Computed values

Compound; Space group; System; Theory; Calculated direct band gap [eV]; measured
ZnHfS₃; R-3; at a pressure of 6 GPa; PBEsol; 1.519; -
Ag₂ZnGa₂S₅; Cm; -1% (001) biaxial strain; HSE06; 1.732; -
MgGeO₃ (magnesium metagermanate); Pnma; in the unit cell of MgSiO₃; RS-DDH; 7.588; unstrained MgGeO3 (Pbca): optical gap 5.68 eV (polycrystal, 295 K, diffuse reflectance)
ZnHg₃S₄; R3m; -; MN15; 2.165; -